Simulation summary

CdZnSe2 (P-4m2), -2% biaxial strain in the (001) plane; r²SCAN; unit cell dimension a 4.065 Å; lattice constant c 6.117 Å; crystal density 5.516 g/cm³; average nearest-neighbor distance 2.503 Å; minimum first-shell distance around Se 2.459 Å; first-shell Se bond distance (max.) 2.634 Å
monoclinic TiRhCu (C2/c), +3% (010) biaxial strain; r²SCAN; unit cell dimension a 4.865 Å; b lattice parameter 7.705 Å; lattice constant c 4.929 Å; crystal density 8.265 g/cm³; average nearest-neighbor distance 2.539 Å; minimum first-shell distance around Rh 2.526 Å
orthorhombic Ba3Sr4O7 (Immm), -1.2% uniaxial deformation along [001]; r²SCAN; unit cell dimension a 3.777 Å; b lattice parameter 5.350 Å; lattice constant c 26.15 Å; crystal density 5.495 g/cm³; average nearest-neighbor distance 2.604 Å; minimum first-shell distance around Sr 2.512 Å
SrAg2PbCl6 (R-3), at 3 GPa; r²SCAN; unit cell dimension a 6.763 Å; lattice constant c 19.84 Å; crystal density 4.585 g/cm³; average nearest-neighbor distance 2.704 Å; minimum first-shell distance around Cl 2.670 Å; first-shell Cl bond distance (max.) 2.837 Å
Y3Se2SF3 (R32); r²SCAN; unit cell dimension a 6.844 Å; lattice constant c 11.86 Å; crystal density 5.322 g/cm³; average nearest-neighbor distance 2.510 Å
MgZnS2 (P-4m2), +2% biaxial strain in the (001) plane; r²SCAN; unit cell dimension a 3.974 Å; lattice constant c 5.398 Å; crystal density 2.995 g/cm³; average nearest-neighbor distance 2.384 Å; minimum first-shell distance around Zn 2.366 Å; first-shell Zn bond distance (max.) 2.366 Å
orthorhombic FrAuS (Cmcm); r²SCAN; unit cell dimension a 5.364 Å; b lattice parameter 15.22 Å; lattice constant c 5.807 Å; crystal density 6.333 g/cm³; average nearest-neighbor distance 2.749 Å
Ga3Al2N3As2 (R3m); r²SCAN; unit cell dimension a 3.468 Å; lattice constant c 43.66 Å; crystal density 4.983 g/cm³; average nearest-neighbor distance 2.019 Å
monoclinic Hf4NbMoC6 (C2/m); r²SCAN; unit cell dimension a 16.76 Å; b lattice parameter 3.221 Å; lattice constant c 5.586 Å; crystal density 11.38 g/cm³; average nearest-neighbor distance 2.268 Å; β (conventional cell) 109.4 deg
2H-tungsten diselenide (P63/mmc), 3 GPa; r2SCAN+D3(BJ); unit cell dimension a 3.269 Å; lattice constant c 12.62 Å; crystal density 9.715 g/cm³; average nearest-neighbor distance 2.519 Å; minimum first-shell distance around Se 2.519 Å; first-shell Se bond distance (max.) 2.519 Å; vs experiment: WSe2 (2H hexagonal, P63/mmc) at ambient pressure: a = 3.282, c = 12.96 Å (quoted from earlier work); WSe2 (P63/mmc) at ambient pressure: density 9.32 g/cm³
Ba2F2ClBr (P4mm); r²SCAN; unit cell dimension a 4.461 Å; lattice constant c 7.366 Å; crystal density 4.849 g/cm³; average nearest-neighbor distance 2.879 Å
orthorhombic Sc2InN3 (Immm), -1.6% (010) biaxial strain; r²SCAN; unit cell dimension a 3.186 Å; b lattice parameter 4.625 Å; lattice constant c 9.489 Å; crystal density 5.861 g/cm³; average nearest-neighbor distance 2.220 Å; minimum first-shell distance around N 2.195 Å
MgAl2O4 spinel (Fd-3m); r²SCAN; unit cell dimension a 8.078 Å; crystal density 3.585 g/cm³; average nearest-neighbor distance 1.919 Å; minimum first-shell distance around Al 1.916 Å; first-shell Al bond distance (max.) 1.916 Å; vs experiment: a = 8.08 Å (spinel, 299 K, X-ray diffraction), density 3.58 g/cm³ (spinel)
TiSiC2 (Pmn21); r²SCAN; unit cell dimension a 3.175 Å; b lattice parameter 6.584 Å; lattice constant c 4.471 Å; crystal density 3.552 g/cm³; average nearest-neighbor distance 1.927 Å
monoclinic C2H6Zn (P21/c), 2 GPa; HSE06+D3; unit cell dimension a 3.725 Å; lattice constant c 7.067 Å; crystal density 2.082 g/cm³; average nearest-neighbor distance 1.185 Å; minimum first-shell distance around Zn 1.932 Å; first-shell Zn bond distance (max.) 1.932 Å; vs experiment: C2H6Zn (P21/c): a = 7.457 Å (single crystal, 150 K, single-crystal X-ray diffraction, on the paper's own axes)
orthorhombic B4PAsSb2 (Pmm2), 4 GPa; HSE06; unit cell dimension a 3.453 Å; b lattice parameter 3.455 Å; lattice constant c 9.828 Å; crystal density 5.562 g/cm³; average nearest-neighbor distance 2.095 Å; minimum first-shell distance around P 2.018 Å